{"compound": "CdCu4O5", "space_group": "I4/mmm, #139", "method": "SevenNet-0 (machine-learned potential)", "lowest zone-center optical phonon frequency (negative if imaginary) [cm⁻¹]": -184.0}
{"compound": "Sn2Pb2SSe3", "space_group": "P3m1", "method": "MACE-MPA-0 (machine-learned potential)", "lowest zone-center optical phonon frequency (negative if imaginary) [cm⁻¹]": 23.79}
{"compound": "Ta4Fe2NiPdSn4", "space_group": "I-4, #82", "method": "PBEsol", "lowest zone-center optical phonon frequency (negative if imaginary) [cm⁻¹]": 91.50}
{"compound": "Al3MoC4", "space_group": "R-3m, #166", "method": "PBEsol", "lowest zone-center optical phonon frequency (negative if imaginary) [cm⁻¹]": 103.7}
{"compound": "InSnAs", "space_group": "I4mm", "method": "PET-OMat-S (machine-learned potential)", "lowest zone-center optical phonon frequency (negative if imaginary) [cm⁻¹]": 26.51}
{"compound": "TaZr2C", "space_group": "Cmmm", "method": "r²SCAN", "lowest zone-center optical phonon frequency (negative if imaginary) [cm⁻¹]": 123.6}
{"compound": "TiFePtNi", "space_group": "P4mm", "method": "MACE-MPA-0 (machine-learned potential)", "lowest zone-center optical phonon frequency (negative if imaginary) [cm⁻¹]": 125.2}
{"compound": "Mn2SiSe4", "space_group": "I-42m, #121", "method": "PET-OMat-S (machine-learned potential)", "remark": "doubtful: it relaxed to a cell whose proportions differ from the given one's by over 8%", "lowest zone-center optical phonon frequency (negative if imaginary) [cm⁻¹]": 62.58}
{"compound": "Sc3Cu2Hg", "space_group": "P4/mmm, #123", "method": "PET-OMAD-S (machine-learned potential)", "lowest zone-center optical phonon frequency (negative if imaginary) [cm⁻¹]": 69.13}
{"compound": "uranium borocarbide", "space_group": "Cmcm, #63", "system": "+2.4% biaxial (001) strain at constant perpendicular cell length", "method": "r²SCAN", "lowest zone-center optical phonon frequency (negative if imaginary) [cm⁻¹]": 120.6}
{"compound": "CaCuBi", "space_group": "P63mc", "method": "PBEsol", "lowest zone-center optical phonon frequency (negative if imaginary) [cm⁻¹]": 70.87}
{"compound": "CaSrSTe", "space_group": "R3m, #160", "method": "PBEsol", "lowest zone-center optical phonon frequency (negative if imaginary) [cm⁻¹]": 105.5, "average high-frequency dielectric constant": 5.991, "polarization-averaged long-wavelength refractive index": 2.448, "refractive index difference n_e − n_o": -0.035}
{"compound": "Sr2LaTaO6", "space_group": "C2/m, #12", "method": "MACE-MPA-0 (machine-learned potential)", "lowest zone-center optical phonon frequency (negative if imaginary) [cm⁻¹]": 41.36}
{"compound": "lutetium trifluoride", "space_group": "Pm-3m, #221", "system": "+2.4% uniaxial strain parallel to [001]", "method": "PBEsol", "lowest zone-center optical phonon frequency (negative if imaginary) [cm⁻¹]": 97.27, "average high-frequency dielectric constant": 2.021, "polarization-averaged long-wavelength refractive index": 1.422, "refractive index difference n_e − n_o": 0.003, "experiment": "unstrained LuF3 (Pnma): electronic permittivity 2.529 (along a, 295 K, polarized infrared reflectance), refractive index 1.525 (at 589 nm, only one index listed)"}
{"compound": "SnSSe", "space_group": "P63mc, #186", "system": "+3% (0001) biaxial strain", "method": "rev-vdW-DF2", "lowest zone-center optical phonon frequency (negative if imaginary) [cm⁻¹]": 26.39}
{"compound": "Y2Sn3Si2", "space_group": "C2/m, #12", "method": "PET-OMat-S (machine-learned potential)", "lowest zone-center optical phonon frequency (negative if imaginary) [cm⁻¹]": 64.66}
{"compound": "MgPb3SnS5", "space_group": "R3m, #160", "method": "MACE-MPA-0 (machine-learned potential)", "lowest zone-center optical phonon frequency (negative if imaginary) [cm⁻¹]": 27.27}
{"compound": "Y2PdZnO6", "space_group": "R-3, #148", "method": "MACE-MPA-0 (machine-learned potential)", "lowest zone-center optical phonon frequency (negative if imaginary) [cm⁻¹]": 126.4}
{"compound": "Cs3RbOCl2", "space_group": "Immm, #71", "method": "MACE-MPA-0 (machine-learned potential)", "lowest zone-center optical phonon frequency (negative if imaginary) [cm⁻¹]": 20.00}
{"compound": "La6Co2Ni", "space_group": "P-31m, #162", "method": "PBEsol", "lowest zone-center optical phonon frequency (negative if imaginary) [cm⁻¹]": 41.78}
{"compound": "NbCo3Si2", "space_group": "P4/mmm, #123", "method": "SevenNet-0 (machine-learned potential)", "lowest zone-center optical phonon frequency (negative if imaginary) [cm⁻¹]": 69.90}
{"compound": "Ti2Sn2S7Se", "space_group": "P3m1", "method": "PET-OMAD-S+D3(BJ) (machine-learned potential)", "lowest zone-center optical phonon frequency (negative if imaginary) [cm⁻¹]": 25.83}
{"compound": "half-Heusler YNiBi", "method": "PET-OMat-S+D3(BJ) (machine-learned potential)", "lowest zone-center optical phonon frequency (negative if imaginary) [cm⁻¹]": 154.0}
{"compound": "Be2Sn2P3As", "space_group": "C2, #5", "method": "vdW-DF2", "lowest zone-center optical phonon frequency (negative if imaginary) [cm⁻¹]": 95.11}
{"compound": "Sr2BiNbO6", "space_group": "C2/m", "method": "MACE-MPA-0 (machine-learned potential)", "lowest zone-center optical phonon frequency (negative if imaginary) [cm⁻¹]": -51.16}
{"compound": "Na2TlSbO4", "space_group": "I-42m, #121", "method": "PBEsol", "lowest zone-center optical phonon frequency (negative if imaginary) [cm⁻¹]": 14.20, "average high-frequency dielectric constant": 4.120, "polarization-averaged long-wavelength refractive index": 2.030, "refractive index difference n_e − n_o": -0.028}
{"compound": "CsLiTeSe", "space_group": "P3m1, #156", "method": "PET-OMat-S (machine-learned potential)", "lowest zone-center optical phonon frequency (negative if imaginary) [cm⁻¹]": -60.82}
{"compound": "Ru13Ir3", "space_group": "P4/mmm, #123", "method": "PBEsol", "lowest zone-center optical phonon frequency (negative if imaginary) [cm⁻¹]": -198.6}
{"compound": "ReSTe", "space_group": "P63mc", "method": "rev-vdW-DF2", "lowest zone-center optical phonon frequency (negative if imaginary) [cm⁻¹]": 20.35}
{"compound": "C3H9ISn", "space_group": "P21/m", "system": "at 4.5 GPa", "method": "PET-OMAD-S+D3(BJ) (machine-learned potential)", "remark": "doubtful: the cells may differ in a second way, such as a distortion that only some of them made, so their differences needn't come from the stated change", "lowest zone-center optical phonon frequency (negative if imaginary) [cm⁻¹]": -158.6}
{"compound": "TiFeRhGe", "space_group": "F-43m", "method": "PBEsol", "lowest zone-center optical phonon frequency (negative if imaginary) [cm⁻¹]": 183.2}
{"compound": "C14H14N4O6", "space_group": "P-1", "system": "at 3 GPa", "method": "r²SCAN+D3(BJ)", "lowest zone-center optical phonon frequency (negative if imaginary) [cm⁻¹]": 52.79}